Calculations on the 197Au Mössbauer parameters of Ta-Nb-Au compound Ta4Nb4Au [I4/mmm] with r2SCAN meta-GGA yield an Au quadrupole splitting of 0.90 mm/s, an EFG tensor eigenvalue V_zz for Au of 8.52 ×10²¹ V/m² and a quadrupole asymmetry parameter for gold of 0.00.
With r2SCAN+rVV10, we obtain for Cu2CdIn2Se5 [Cm] a square root of the a-axis mean-square displacement of In at 298 K of 0.116 Å, a r.m.s. amplitude of vibration of indium parallel to the b axis at 298 K of 0.118 Å, an rms displacement of In along c at 298 K of 0.122 Å, a square root of the a-axis mean-square displacement of Se at 298 K of 0.115 Å, a r.m.s. amplitude of vibration of selenium parallel to the b axis at 298 K of 0.117 Å and an rms displacement of Se along c at 298 K of 0.115 Å.
With r2SCAN + spin-orbit coupling, we obtain for KFeMo2O8 (potassium iron molybdenum oxide) [P-3m1] an orbital moment per Fe atom (M ∥ a) of 0.010 μ_B and an orbital magnetic moment of iron with spins along [0.50 1 0.08] of 0.010 μ_B.
With r2SCAN with HSE06 band edges, we obtain for the V_{O} defect in Cd3 O2 S1 [Cc] (site 4a at 0.41 0.26 0.64, in the growth that favours it most) (remark: further charges may be stable) a defect formation energy at mid-gap of -0.83 eV.
With r2SCAN+rVV10, we obtain for Cd1 P1 Sb1 Sn1 [Cc] a square root of the a-axis mean-square displacement of Sb at 298 K of 0.110 Å, a r.m.s. amplitude of vibration of antimony parallel to the b axis at 298 K of 0.109 Å, an rms displacement of Sb along c at 298 K of 0.121 Å, a square root of the a-axis mean-square displacement of P at 298 K of 0.109 Å, a r.m.s. amplitude of vibration of phosphorus parallel to the b axis at 298 K of 0.109 Å and an rms displacement of P along c at 298 K of 0.104 Å.
With r2SCAN meta-GGA, we obtain for Ir1 La1 P1 Si1 [P4/nmm] an Ir NQCC (absolute value) of 13.0 MHz, a highest ν_NQR(Ir) of 6.50 MHz and an EFG tensor eigenvalue V_zz for Si of 0.41 ×10²¹ V/m².
With r2SCAN with HSE06 band edges, we obtain for the Li_{Hf} defect in o-hafnium dioxide [Pca2_1] (in the growth that favours it most) a defect formation energy at mid-gap of -0.14 eV.
Calculations on the 193Ir Mössbauer parameters of Ti-Ir-Pd compound Ti6IrPd5 [Immm] with r2SCAN meta-GGA yield an Ir quadrupole splitting of -1.42 mm/s, an EFG tensor eigenvalue V_zz for Ir of -9.17 ×10²¹ V/m² and a quadrupole asymmetry parameter for iridium of 0.14.
With r2SCAN meta-GGA, we obtain for Mn4 N12 O1 P6 [I-43m] (at 300 K) a percentage of κ_lat carried by phonon coherences of 1.
With HSE06 + spin-orbit coupling, we obtain for Ba2 Bi1 Ca2 O1 Sb1 [I4mm] a thermopower S (undoped, T = 300 K) of -5 uV/K.
With r2SCAN meta-GGA, we obtain for the 197Au Mössbauer parameters of Ca-Au-Sn compound Ca8AuSn2 [C2/m] an Au quadrupole splitting of -0.56 mm/s, an EFG tensor eigenvalue V_zz for Au of -5.29 ×10²¹ V/m² and a quadrupole asymmetry parameter for gold of 0.19.
With r2SCAN+rVV10, we obtain for RbAgOsCl6 (rubidium silver osmium chloride) [P1] an a-axis hole mass m_h,a of 2.7 m_0 and a hole effective mass m_h* at 4° from the b* axis of 35 m_0.
With r2SCAN meta-GGA, we obtain for Sc4CoNi2Au [R-3m] a Ni NQCC (absolute value) of 0.436 MHz, a highest ν_NQR(Ni) of 0.218 MHz, an EFG tensor eigenvalue V_zz for Au of -5.33 ×10²¹ V/m², a quadrupole asymmetry parameter for gold of 0.00, an Au NQCC (absolute value) of 70.4 MHz and a highest ν_NQR(Au) of 35.2 MHz.
With r2SCAN meta-GGA, we obtain for the 197Au Mössbauer spectrum of La3AuO6 [P2/m] an Au quadrupole splitting of 1.94 mm/s, an EFG tensor eigenvalue V_zz for Au of 18.3 ×10²¹ V/m² and a quadrupole asymmetry parameter for gold of 0.13.
Calculations on Cl5 Cs2 F1 Ir1 [I4mm] with r2SCAN+rVV10 yield an Ir spin moment magnitude (with SOC) of 0.24 μ_B and a total m_s (with SOC) of 0.53 μB per formula unit.
With r2SCAN meta-GGA, we obtain for TiPd6Hg [P4/mmm] an EFG tensor eigenvalue V_zz for Hg of 5.49 ×10²¹ V/m² and a quadrupole asymmetry parameter for mercury of 0.00.
Calculations on the V-Au compound VAu2 [Immm] with r2SCAN meta-GGA yield a lowest magnon propagation speed of 27 km/s.
With r2SCAN + spin-orbit coupling, we obtain for Mg2TiIr5B2 (magnesium titanium iridium boride) [P4/mbm] (remark: The undoped crystal's own electrons and holes change the coefficient by 10 μV/K or more up to 10²¹ per cm³ at 300 K, up to 10²¹ at 600 K and up to 10²¹ at 900 K, and the second set's often at heavier doping and lower temperature too. Those values hang on the overlap, and on giving electrons and holes the same relaxation time. r2SCAN can close a real gap) a thermopower S (undoped, T = 300 K) of 7 uV/K.
Calculations on the Mo_{i} defect in Y6MoO12 (yttrium molybdenum oxide) [R-3] (in the growth that favours it most) with r2SCAN with HSE06 band edges (remark: further charges may be stable) yield a defect formation energy at mid-gap of -1.06 eV.
Calculations on the Ta_{Ge} defect in zinc-blende GeSi with DD-RSH-CAM yield an E_ZPL (hole capture, initial charge -1) of 0.52 eV, a Franck–Condon shift for hole capture at charge -1 of 0.12 eV, an avg. phonon energy (h⁺ capture at q = -1) of 35 meV, a luminescence peak if a centre of charge -1 captures a hole radiatively of 0.40 eV and a PL FWHM (300 K, hole capture, initial charge -1) of 0.19 eV.
Calculations on FeCoSb4 (iron cobalt antimonide) [P2/m] with r2SCAN + spin-orbit coupling yield an anisotropy constant K of 0.15 MJ/m³ and a MAE of 0.057 meV per magnetic atom.
Calculations on orthorhombic Pd7Se4 (100) on a tetragonal Ba3SiO5 (001) substrate with r2SCAN+rVV10 yield an interface dipole of 3.34 eV.
With r2SCAN+rVV10, we obtain for a neutral Sb vacancy in BaCuSb [P63/mmc] (Sb-rich) (remark: ends as Cu on Sb's site beside a vacancy of Cu) an E_f of 3.28 eV.
Calculations on Y3AuC [Pnma] with r2SCAN meta-GGA yield an EFG tensor eigenvalue V_zz for Au of -7.99 ×10²¹ V/m², a quadrupole asymmetry parameter for gold of 0.68, an Au NQCC (absolute value) of 106 MHz and a highest ν_NQR(Au) of 56.8 MHz.
With HSE06 + spin-orbit coupling, we obtain for valence-band holes in half-Heusler ZrCoBi a thermopower at 300 K for a doping level of 1e+18 cm⁻³ of 526 uV/K, a thermopower at 300 K for a doping level of 1e+19 cm⁻³ of 330 uV/K, a thermopower at 300 K for a doping level of 1e+20 cm⁻³ of 154 uV/K and a thermopower at 300 K for a doping level of 1e+21 cm⁻³ of 74 uV/K.
Measurements on NaCd4P3 (R-3m) find a band gap of 1.0 eV (nanostructure, diffuse reflectance). With GW (G0W0 from r2SCAN), we obtain for NaCd4P3 (sodium cadmium phosphide) [R-3m] a calculated direct gap E_g^dir of 0.68 eV, a calculated band gap in the presence of spin-orbit coupling of 0.66 eV and a calculated direct gap E_g,dir with spin-orbit coupling included of 0.66 eV.
With HSE06 + spin-orbit coupling, we obtain for the In0.375Al0.5625Ga0.0625N–GaN heterointerface on ZnO(10−10) (remark: the electron barrier from the first layer into the second missed its lab check) a conduction-band edge of GaN above that of In0.375Al0.5625Ga0.0625N of 0.380 eV.
With HSE06 + spin-orbit coupling, we obtain for Ag3VSe2S2 [Cmm2] (remark: The electrons are so heavy that they may hop rather than move in bands, which the calculation assumes) an intrinsic Seebeck coefficient at 900 K with DOS scattering of 874 uV/K.
With r2SCAN meta-GGA, we obtain for the 193Ir Mössbauer parameters of Ir1 Ni1 O6 Te1 [P-31c] an Ir quadrupole splitting of 3.06 mm/s, an EFG tensor eigenvalue V_zz for Ir of 19.9 ×10²¹ V/m² and a quadrupole asymmetry parameter for iridium of 0.00.
Calculations on YPt2GaAl [I-4m2] with r2SCAN meta-GGA yield an EFG tensor eigenvalue V_zz for Pt of -16.4 ×10²¹ V/m² and a quadrupole asymmetry parameter for platinum of 0.12.
Calculations on the N_{Al} defect in wurtzite aluminium nitride with HSE06 hybrid DFT yield a transition level (3-/4-) above E_v of 5.27 eV and a transition level (3-/4-) below E_c of 0.33 eV.
With r2SCAN with HSE06 band edges, we obtain for the O_{i} defect in Cd3(AsO4)2 (cadmium orthoarsenate) [P2_1/c] a double donor level (2+/+) above E_v of 0.44 eV, an acceptor level (0/-) above E_v of 2.30 eV and an acceptor level (0/-) below E_c of 1.20 eV.